Simulation summary

According to r2SCAN, Y2Pd4GaAl3 in P-4m2, no. 115 has an interband ε2 (3 eV) of 4.7 and an interband ε2 (5 eV) of 6.7.
At the r2SCAN+rVV10 level, ordered LaSb0.8As0.2 in I4/mmm, no. 139 shows a wavelength (dip in reflectance) of 620 nm and a reflectance (dip in reflectance) of 34 %.
At the r2SCAN+rVV10 level, C12H12Br6N6Re in P-1 shows a Curie Weiss temperature of -7.0 K.
At the r2SCAN+rVV10 level, C4H4O4N2 in P2_1/c, no. 14 shows a hole mass (along a) of 2.3 m_e, a hole mass (along b) of 29 m_e and a hole mass (normal to the ab plane) of 32 m_e.
At the r2SCAN+rVV10 shifted to the HSE06 gap level, Rb3DyBi2Te6 in C2/m shows a refractive index at long wavelengths of 2.98, an electronic permittivity of 8.88, a refractive index at 589 nm of 3.70, a birefringence at long wavelengths of 0.346, a birefringence at 589 nm of 0.817 and an onset of direct absorption at 1 per μm of 2.45 eV.
According to r2SCAN+rVV10, Tl4AtBr3 in Cmmm, no. 65 has an energy above hull of 39 meV/atom, a density of 6.93 g/cm³ and a formation energy with spin-orbit coupling of -0.725 eV/atom.
According to r2SCAN, MgRhB in P6222 has a volume of 12.4 Å³ per atom.
At the r2SCAN+U+rVV10 level, CuFeBr3Cl in P1 shows an electrons per atom (filled shells, Cl 3p) of 5.5 and a band centre from the valence band top (filled shells, Cl 3p) of -3.55 eV.
As measured, In5S5Cl (P21/m) has a volume of 23.65 Å³/atom (diffraction). According to r2SCAN, In5S5Cl in P2_1/m, no. 11 has a volume of 24.4 Å³ per atom.
At the r2SCAN level, HfNb8 in C2/m, no. 12 shows a volume of 18.4 Å³ per atom.
At the r2SCAN+U+rVV10 level, Ge2MoF8 in P-1, no. 2 shows a hole mass within layers of 5.6 m_e, a hole density of states mass of 5.6 m_e, an effective density of valence states at 300 K of 3.3e+20 per cm³, a distance to the next valence band of its spin of 0.25 eV and a distance to the valence top of the other spin of 0.68 eV.
According to r2SCAN+U, Rb2UI4F2 in C2/m, no. 12 has an effective density of valence states at 300 K of 4.4e+19 per cm³, a distance to the next valence band of its spin of 0.20 eV and a distance to the valence top of the other spin of 0.58 eV.
According to r2SCAN + spin-orbit coupling, K3Tl3PbO8 in R-3m, no. 166 has a r2SCAN gap with the coupling of 1.33 eV.
According to r2SCAN, ScVCo2Sb2 in Pmn2_1, no. 31 has a field gradient Vzz (Sc) of 0.71 ×10²¹ V/m², a field gradient's asymmetry (Sc) of 0.58, a quadrupole coupling size (Sc) of 3.80 MHz, a highest NQR line (Sc) of 0.786 MHz, a field gradient Vzz (V) of -1.41 ×10²¹ V/m² and a field gradient's asymmetry (V) of 0.01.
At the r2SCAN level, RuMo2Se4 in P1, no. 1 shows a volume of 21.7 Å³ per atom.
At the r2SCAN level, Rb3Sm(BO3)2 in P-3m1 shows an electron density of states mass of 0.56 m_e, an effective density of conduction states at 300 K of 1e+19 per cm³, a distance to the next conduction band of 1.77 eV, a hole mass of 2.5 m_e, a hole density of states mass of 4.1 m_e and an effective density of valence states at 300 K of 2.1e+20 per cm³.